Computed values

HfZr$_2$TiO$_8$ [#21], +3% equibiaxial strain in (001), other strain components zero
functional: HSE
calculated band gap: 4.43 eV

Mo$_3$SnTe$_8$, 2D sheet, in-plane strain: +2.4%, biaxial
functional: PBE+D3(BJ)
calculated band gap: 0.00 eV

Cd6S5Se [P3m1], +1.6% biaxial strain in the (10-10) plane
functional: GLLB-SC
calculated band gap: 1.70 eV

MgO [#186]
functional: GGA-PBE
calculated band gap: 3.47 eV
experiment: MgO (Fm-3m): band gap 7.7 eV (approximate)

Ag2CdTl [Pmm2], -3% uniaxial strain along [100]
functional: DFT-LDA
calculated band gap: 0.00 eV

Co$_2$ZrSi$_2$ [#139], [100], [001] shear strain component = +1.5%
functional: GGA-PBE
calculated band gap: 0.00 eV

Ge$_2$Si [#156]
functional: GFN1-xTB (tight binding)
remark: doubtful: the gap is so narrow that the bands may be crossed or inverted
calculated band gap: 0.02 eV

SSeSn5Te3 [I4mm, no. 107]
functional: DFT-LDA
remark: doubtful: the gap is so narrow that the bands may be crossed or inverted
calculated band gap: 0.06 eV

MgInAlO$_4$ [#74], (001) biaxial strain, ε = -0.75%
functional: PBE+D3(BJ)
calculated band gap: 2.73 eV

ScInO$_2$Se [#10], at 20 GPa
functional: GGA-PBE
calculated band gap: 0.00 eV

YScSi$_2$O$_7$ [#5], (010) biaxial strain, ε = +3%
functional: PBE0
calculated band gap: 7.29 eV

NbW$_3$S$_3$Se$_5$ [#6], (001) biaxial strain, ε = +2.4%
functional: DFT-LDA
calculated band gap: 0.00 eV

InGa3As2Sb2 [Pm], -3% biaxial strain in the (001) plane, other dimensions held
functional: revPBE
calculated band gap: 0.00 eV

W$_2$MoReS$_8$ [#6]
functional: DFT-LDA
calculated band gap: 0.00 eV

orthorhombic Ag$_3$Sn, uniaxially strained by +0.8% along [001]
functional: DFT-LDA
calculated band gap: 0.00 eV
experiment: unstrained Ag3Sn (Pmmn): band gap 0 eV (a metal, no gap)

Mo$_2$Se$_3$Te [#164], P$\bar{3}$m1 site ordering, fraction of unlike pairs = 6%
functional: DFT-LDA
calculated band gap: 0.39 eV
experiment: Mo2Se3Te (alloy, P63/mmc): optical gap 1.42 eV (1 layer, photoluminescence peak)

LaLuAl2O6 [P4/mmm]
functional: optB88-vdW
calculated band gap: 3.26 eV

NaMnO$_2$ [#2]
functional: B3LYP
calculated band gap: 4.06 eV

Li$_6$ZnO$_4$ [#137], +1.5% equibiaxial strain in (001), other strain components zero
functional: GGA-PBEsol
calculated band gap: 3.33 eV

AgCrO$_2$ [#12]
functional: GGA-PBE
calculated band gap: 0.86 eV
experiment: AgCrO2 (R-3m): band gap 1.68 eV

SnBiScTe4, sheet
functional: GGA-PBE
calculated band gap: 0.76 eV

kalsilite (KAlSiO$_4$) [#173], (11$\bar{2}$0) biaxial strain, ε = -3%
functional: GLLB-SC
calculated band gap: 8.61 eV

Bi$_4$SeTe$_5$ [#8]
functional: rev-vdW-DF2
calculated band gap: 0.00 eV

ZrSiO$_4$ [#65]
functional: GW (G0W0@LDA)
calculated band gap: 3.39 eV
experiment: ZrSiO4 (body-centred tetragonal, I41/amd): band gap 6.5 eV (approximate)